crystal; symmetry; system; functional; remark; result; measured
Pt4AgPdPb2; No. 139; -; PBEsol; -; formation energy from the elements -0.08 eV atom⁻¹; -
In3Al2PSb4; No. 5; -3% biaxial strain in the (001) plane; PBEsol; doubtful: two programs disagree under PBEsol; average electron effective mass 0.05 m_e; -
LiCa2AgP2; No. 187; -; PBEsol; -; "c13 29.83 GPa; c33 78.15 GPa; c44 38.40 GPa; Poisson's ratio (Voigt–Reuss–Hill average) 0.230; longitudinal wave speed c_L in a polycrystal 5.662 km s⁻¹; transverse sound velocity v_t of the polycrystalline aggregate 3.352 km s⁻¹"; -
CrVF6; No. 148; -; CHGNet 0.3.0 (machine-learned potential); -; volume 13.1 Å³/atom; -
Ir2HgGa; No. 123; -; PBEsol; -; volume 15.3 Å³/atom; -
Gd2Sn2O7; No. 12; -; PBEsol; -; mean bond length between the Sn site and its 4 nearest neighbours 1.975 Å; -
NbW3S5Te3; P3m1; +1.5% biaxial strain in the (0001) plane; TM; -; calculated energy band gap 0.00 eV; -
Sc5In3; No. 65; -; r2SCAN; doubtful: it relaxed to a cell whose proportions differ from the given one's by over 8%; Debye characteristic temperature from elastic data 241.8 K; -
SrAg3Al2; No. 191; +1.5% uniaxial strain along [0001]; r2SCAN; -; average lateral strain -0.516 %; -
hexagonal FeGe; No. 191; -; PBEsol; -; "c13 86.61 GPa; c33 275.9 GPa; c44 77.06 GPa; maximum local spin moment 1.371 μ_B; Poisson's ratio (Voigt–Reuss–Hill average) 0.292; longitudinal wave speed c_L in a polycrystal 6.001 km s⁻¹"; ordered moment = 1.5 μB (B35-type hexagonal kagome (CoSn type), single crystal, for Fe, neutron scattering)
C10H2Cl2O2S2; No. 14; -; PET-OMat-S+D3(BJ) (machine-learned potential); -; minimum optical phonon frequency ω_min at the Γ point (imaginary modes negative) 22.21 cm-1; -
TaMoAuAl5; No. 25; +1% biaxial strain in the (100) plane; HSE06; -; calculated energy band gap 0.00 eV; -
SrGaSiH; No. 156; +2.4% biaxial strain in the (10-10) plane, other dimensions held; HSE06; -; "calculated direct gap E_g,dir 1.653 eV; strain energy per atom 8.292 meV per atom; ⟨σ_∥⟩ (tension positive) 2.845 GPa"; -
CuGa4AlTe8; P-42m; +3% uniaxial strain along [001]; HSE06; -; "threshold energy for strong absorption (10 per micrometer) 2.516 eV; reflectance R at λ = 589 nm 27.78 %; optical constant n at 589 nm 3.203; optical constant k at λ = 589 nm 0.272; optical constant n at 193 nm 1.814; optical constant k at λ = 193 nm 2.423"; -
CaAuAs; No. 129; -; r2SCAN; doubtful; relative energy vs. the P-6m2 polymorph 148.8 meV per atom; -
Mg3Zn5S6Se2; No. 156; on the lattice of Cd3Zn5S6Se2; r2SCAN; -; "average nearest-neighbor distance 2.415 Å; mean bond length between the Mg site and its 4 nearest neighbours 2.493 Å"; -